We ran HSE on lutetium yttrium aluminum oxide (LuY2AlO6) [P2_1/c] and found that its theoretical least direct gap is 6.68 eV.

When CsCaMgBiTe [Pnma] is calculated with HSE06+D3, the theoretical least direct gap is 1.65 eV, the theoretical band gap with spin-orbit coupling is 1.15 eV, the density is 4.78 g/cm³ and the energy above competing phases is 159 meV/atom.

When lead fluoride (PbF2) [Fm-3m] is calculated with HSE, the theoretical least direct gap is 5.86 eV. In experiments on it, the band gap is 5.84 eV (298 K, reflectance).

When BaZrO3 [P63/mmc] is calculated with HSE, the theoretical least direct gap is 4.64 eV and the theoretical band gap with spin-orbit coupling is 4.64 eV. Experimentally, BaZrO3 (cubic perovskite, Pm-3m) has a smallest direct gap of 4.86 eV (UV-visible transmittance) and a band gap of 4.74 eV (UV-visible transmittance).

When rhombohedral GeSe [R3m] is calculated with r²SCAN+rVV10, the theoretical least direct gap is 0.51 eV. Measurements on GeSe (orthorhombic layered, Pnma) find a smallest direct gap of 1.21 eV (300 K, photoreflectance).

When BaTeO3 [P21/m] is calculated with HSE, the theoretical least direct gap is 3.90 eV. In experiments on it, the smallest direct gap is 3.8 eV (powder, diffuse reflectance).

We ran optB86b-vdW on AuSeO3 [P-1] and found that its theoretical least direct gap is 1.15 eV.

We ran HSE on lead bismuth oxide (PbBi2O4) [C2/m] and found that its theoretical least direct gap is 1.90 eV and its theoretical band gap with spin-orbit coupling is 1.61 eV.

We ran HSE on Hg2Mo3I7Br [P-1] and found that its theoretical least direct gap is 2.28 eV.

We ran HSE on magnesium tin iodide (Mg2SnI6) [P-31m] and found that its theoretical least direct gap is 3.22 eV.

We ran HSE on alpha-tellurium dioxide and found that its theoretical least direct gap is 4.21 eV and its theoretical band gap with spin-orbit coupling is 4.06 eV. Experiment gives it a smallest direct gap of 3.79 eV (alpha-TeO2 (paratellurite), powder, diffuse reflectance spectroscopy) and a band gap of 3.58 eV (powder, 295 K, diffuse reflectance).

We ran HSE on technetium antimonide (TcSb) [P2_13] and found that its theoretical least direct gap is 1.20 eV and its theoretical band gap with spin-orbit coupling is 1.08 eV.

When Ti3Sn8GeO16 [C222] is calculated with HSE, the theoretical least direct gap is 1.95 eV.

When NbSbO4 [Pnna] is calculated with HSE, the theoretical least direct gap is 3.75 eV and the theoretical band gap with spin-orbit coupling is 3.55 eV. Experiment gives NbSbO4 (Pna21) a band gap of 3.1 eV (powder).

When NbReO6 [P21] is calculated with HSE, the theoretical least direct gap is 2.99 eV and the theoretical band gap with spin-orbit coupling is 2.70 eV.

When Cu3POSe3 [Cm] is calculated with HSE, the theoretical least direct gap is 1.74 eV, the theoretical band gap with spin-orbit coupling is 1.39 eV, the density is 5.09 g/cm³ and the energy above competing phases is 95 meV/atom.

We ran HSE on X1-holmium monosilicate (remark: 4f levels left out) and found that its theoretical least direct gap is 6.70 eV and its theoretical band gap with spin-orbit coupling is 6.50 eV.

We ran HSE on silver aluminum sulfide (Ag3Al5S9) [P1] and found that its theoretical least direct gap is 2.92 eV.

We ran HSE on Sc2CI2 [P-3c1] and found that its theoretical least direct gap is 1.24 eV.

When Gd2NH3 [Pn-3m] is calculated with HSE, the theoretical least direct gap is 0.63 eV and the theoretical band gap with spin-orbit coupling is 0.55 eV.

When OsSiTe [P2_1/c] is calculated with r²SCANh, the theoretical least direct gap is 1.57 eV, the theoretical band gap with spin-orbit coupling is 1.17 eV, the density is 10.36 g/cm³ and the energy above competing phases is 192 meV/atom.

When Ru3SeS5 [P2_12_12_1] is calculated with HSE, the theoretical least direct gap is 1.64 eV and the theoretical band gap with spin-orbit coupling is 1.55 eV.

We ran HSE on scandium indium aluminum oxide (ScInAl2O6) [P2_1/m] and found that its theoretical least direct gap is 5.50 eV.

We ran HSE on Cu2SiTe3 [Cmc2_1] and found that its theoretical least direct gap is 1.44 eV, its theoretical band gap with spin-orbit coupling is 0.81 eV, its density is 5.65 g/cm³ and its energy above competing phases is 6 meV/atom. In experiments on Cu2SiTe3 (cubic or tetragonal), the density is 5.47 g/cm³ (300 K).

We ran HSEsol on Rb2BaCa2HfO6 [C2/m] and found that its theoretical least direct gap is 4.55 eV, its density is 5.84 g/cm³ and its energy above competing phases is 66 meV/atom.

When HgMn3O7 [P-1] is calculated with r²SCAN+U, the theoretical least direct gap is 1.66 eV.

When LiCuZnSiS4 [I-4] is calculated with HSE, the theoretical least direct gap is 3.75 eV, the density is 3.21 g/cm³ and the energy above competing phases is -3 meV/atom.

We ran HSE on Ga4SnSb2Se [I-42m] and found that its theoretical least direct gap is 0.67 eV and its theoretical band gap with spin-orbit coupling is 0.53 eV.

We ran HSE on silver(II) disulfate (AgS2O7) [C2/c] and found that its theoretical least direct gap is 2.53 eV.

We ran HSE on magnesium zinc beryllium telluride (MgZn2Be3Te6) [C2] and found that its theoretical least direct gap is 2.85 eV.

When bismuth rhodium oxide (BiRhO3) [R-3] is calculated with HSE06+D3, the theoretical least direct gap is 2.45 eV, the theoretical band gap with spin-orbit coupling is 2.14 eV, the density is 8.54 g/cm³ and the energy above competing phases is 101 meV/atom. In the lab, BiRhO3 (Pnma) shows a band gap of 1.3 eV (powder, diffuse reflectance).

When KLi5Nb6O12 [R-3m] is calculated with HSE, the theoretical least direct gap is 2.39 eV.